C6H10Cl2N4 (P21/c): theory against experiment

### Volume
| source | value | notes |
|---|---|---|
| r²SCAN+rVV10 | 9.68 Å³/atom | calculated |
| experiment | 10.01 Å³/atom | 150 K, diffraction |
| experiment | 11.16 Å³/atom | 100 K, diffraction |